Calculated properties

r²SCAN predicts that ZnAlAsTe (R3m) has a calculated energy gap of 1.58 eV.
r²SCAN predicts that anatase (titania) has a calculated energy gap of 2.53 eV. In experiments on TiO2 (I41/amd), the band gap is 3.2 eV (anatase).
DD-r2SCANH gives S₃O₈ (P1) a calculated energy gap of 9.01 eV.
HSE06 predicts that alpha-copper gallium oxide has a calculated energy gap of 2.50 eV. In experiments on it, the band gap is 2.55 eV (powder, optical absorption).